Computed values

DFT-HSE06 predicts that Pt4ZnCuAl2 in Cmmm, orthorhombic has a near-Fermi-level density of states (DOS, window half-width ≈ 0.2 eV) of 0.181 states/eV per atom, a Voigt–Reuss–Hill shear modulus of 84.30 GPa, a Young's modulus (Voigt–Reuss–Hill average) of 222.5 GPa, an isotropic Poisson ratio (VRH) of 0.320, a speed of sound (longitudinal, polycrystalline) of 4.717 km/s and a vt (polycrystal) of 2.429 km/s. DFT-r2SCAN predicts that ZrTi2C in Cmmm, orthorhombic has a room-temperature resistivity of 30 uOhm cm. DD-RSH-CAM predicts that Ba2NF in R-3m has a theoretical minimum direct band gap of 2.609 eV. GW (G₀W₀@HSE06) predicts that ScIn2N3 in P-3m1, trigonal (-1.5% biaxial (0001) strain at constant perpendicular cell length) has a theoretical band gap Eg of 2.4 eV. PBEsol+DMFT gives HfZrNb2Ge2 in I4mm, tetragonal a largest screened d-shell local moment in the paramagnetic phase of 0.071 Bohr magnetons, a max. instantaneous d moment of 1.710 Bohr magnetons and a mass enhancement m*/m of 1.050. In experiments on unstrained Bi2Te3 (R-3m), the volume is 33.95 Å³/atom (diffraction). GFN1-xTB (tight binding) predicts that rhombohedral Bi2Te3 (ε_[11-20] = +1.5%, uniaxial) has a mean atomic volume of 30 Å^3/atom. DD-r²SCANH predicts that InGaAl2P4 in P-42m (+0.8% uniaxial strain along [001]) has a theoretical band gap Eg of 2.4 eV. SG4 gives BaCaAs2 in P-6m2, hexagonal (ε_[1-100] = -1%, uniaxial) an energy relative to the unstrained structure of 0.552 meV per atom and an applied uniaxial stress (σ > 0 for tension) of -0.546 GPa. In experiments on unstrained Ge (Fd-3m), the volume is 22.64 Å³/atom (298 K, diffraction). GFN1-xTB (tight binding) gives 4H-Ge in P63/mmc, hexagonal (ε_[11-20] = -0.8%, uniaxial) a mean atomic volume of 24 Å^3/atom. DFT-r2SCAN gives ScLaPt2Al2 in P-3m1, trigonal (remark: without LO-TO splitting) a highest Γ-point phonon frequency of 330 1/cm. SG4 predicts that α-VIr (remark: without LO-TO splitting) has a highest Γ-point phonon frequency of 340 1/cm. DFT (LDA) gives La2Y2Ge2O in I4/mmm, tetragonal (remark: doubtful: the average over energy may be far from the value at the Fermi level itself, and can even change the other way) a near-Fermi-level density of states (DOS, window half-width ≈ 0.2 eV) of 0.966 states/eV per atom. DFT-r2SCAN predicts that HfSc3Ta4Ga4 in I4mm, tetragonal has a mean atomic volume of 19 Å^3/atom. DFT-r2SCAN gives tetragonal SrHfO3 (under biaxial strain of +1.5% in the (100) plane) a lowest zone-center optical phonon frequency (negative if imaginary) of -66.36 1/cm, a mean electronic dielectric constant ε∞ of 4.083 and an orientationally averaged refractive index in the long-wavelength limit of 2.021. DFT-HSE06 gives PdIn2F6 in Fm-3m, cubic a theoretical band gap Eg of 1.7 eV. SCAN predicts that LaLi4Ag2 in I4/mmm, tetragonal has a near-Fermi-level density of states (DOS, window half-width ≈ 0.2 eV) of 0.562 states/eV per atom.